{"formula": "Y3GaS6", "sg": "Cmc2_1, #36", "xc": "DD-r²SCANH with spin-orbit coupling", "theoretical bandgap energy [eV]": 3.49, "measured": "band gap = 2.88 eV (powder, optical absorption edge)"}
{"formula": "Al4SiO8", "sg": "C2/m, #12", "xc": "harmonic phonons in HSE06 (as a correction to r²SCAN's)", "average phonon frequency (HSE06) [cm⁻¹]": 517, "E_ZPE from HSE06 phonons [meV per atom]": 96.1, "HSE06 frequency of the lowest cell-doubling zone-boundary mode (imaginary modes shown as negative) [cm⁻¹]": 109, "maximum phonon frequency (HSE06) [cm⁻¹]": 1000, "per-axis RMS thermal displacement of O atoms at 0 K from HSE06 [Å]": 0.0491, "average force constant of oxygen (HSE06) [N/m]": 329}
{"formula": "Cd2SnO4", "sg": "Pbam", "xc": "AMSET without the carriers' screening of phonons (r²SCAN's bands fitted to HSE06's, with spin-orbit coupling)", "relative contribution of polar optical phonons to electron scattering in the pure crystal at 900 K [%]": 99, "ratio of the maximum n-type power factor along the best axis to the worst-axis power factor at the same carrier concentration (AMSET, 900 K)": 1.0, "peak n-type thermoelectric power factor S²σ at 900 K along the most favorable axis, from AMSET [μW/(cm K²)]": 2.8, "electrical conductivity at an electron concentration of 10¹⁹ cm⁻³ and 900 K (AMSET) [S/cm]": 40, "electron mobility at n = 10¹⁹ cm⁻³ and 900 K (AMSET) [cm²/Vs]": 25}
{"formula": "K2Sr(SO4)2", "sg": "C2, #5", "xc": "r2SCAN meta-GGA", "volume [Å³/atom]": 13.8}
{"formula": "W2AlB2", "sg": "P4/mbm", "case": "(310) surface", "xc": "r2SCAN meta-GGA", "WF [eV]": 4.49}
{"formula": "Cu3AsSe4", "sg": "Pmn2_1, #31", "xc": "HSE06 hybrid DFT", "theoretical Eg^dir [eV]": 0.15, "measured": "Cu3AsSe4 (I-42m): band gap = 0.88 eV (298 K)"}
{"formula": "Ag2BeGeO4", "sg": "Pc, #7", "case": "bands: hse06, direction: fastest, kelvin: 600, field: 100, length: 50, screening: 0.022", "xc": "ensemble Monte Carlo (on r²SCAN's valleys corrected by HSE06, with an input set by hand)", "remark": "with an input chosen by hand", "electron vd,max (600 K) [10⁷ cm/s]": 1.46, "field required for 90% of maximum electron velocity at 600 K [kV/cm]": 64, "electron peak-velocity field at 600 K [kV/cm]": 91, "drop in electron drift velocity from its peak to its value at twice the peak field at 600 K [%]": 26, "v_drift (electrons, F = 100 kV/cm, T = 600 K) [10⁷ cm/s]": 1.45, "ensemble-averaged electron energy at a field of 100 kV/cm and a lattice temperature of 600 K [eV]": 0.551}
{"formula": "CrIrO4", "sg": "Cmmm, #65", "xc": "r2SCAN meta-GGA", "absorption length at 30.4 nm (TDDFT) [nm]": 13.7, "absorption length at 58.4 nm (TDDFT) [nm]": 6.2, "reflectivity at 30.4 nm (TDDFT) [%]": 1.43, "reflectivity at 58.4 nm (TDDFT) [%]": 13.4}
{"formula": "S", "sg": "R-3", "xc": "HSE06 hybrid DFT", "theoretical Eg^dir [eV]": 3.04}
{"formula": "ScAl7N8", "sg": "Cm", "xc": "BSE on r²SCAN", "N K-edge linear dichroism [Mb]": 1.25, "BSE depth of the lowest-energy N K-edge XAS peak below the CBM [eV]": 1.1}
{"formula": "Y5S4Br", "sg": "I4/m", "xc": "r2SCAN meta-GGA", "volume [Å³/atom]": 21.8}
{"formula": "RbTbZnTe3", "sg": "Cmcm, #63", "case": "(010) surface plane", "xc": "r²SCAN+rVV10", "remark": "4f levels left out", "ionization potential [eV]": 3.18}
{"formula": "Sr3Rh2O7", "sg": "I4/mmm", "xc": "r2SCAN meta-GGA", "density [g/cm^3]": 6.16, "formation energy with respect to competing phases [meV per atom]": 36, "cohesive energy (E_coh) [eV atom⁻¹]": 5.04, "DOS(EF) [per eV per atom]": 0.39}
{"formula": "Rb2Na2TiO4", "sg": "I-42m, #121", "xc": "r2SCAN meta-GGA", "shear modulus [GPa]": 11, "Young's modulus of elasticity [GPa]": 30}
{"formula": "La2NiOsO6", "sg": "P21/c", "case": "(010) surface", "xc": "r2SCAN meta-GGA", "γ_surf [J m⁻²]": 1.27}
{"formula": "MgMnTe2", "sg": "I-42d, #122", "xc": "r2SCAN meta-GGA", "E_f [eV atom⁻¹]": -0.82}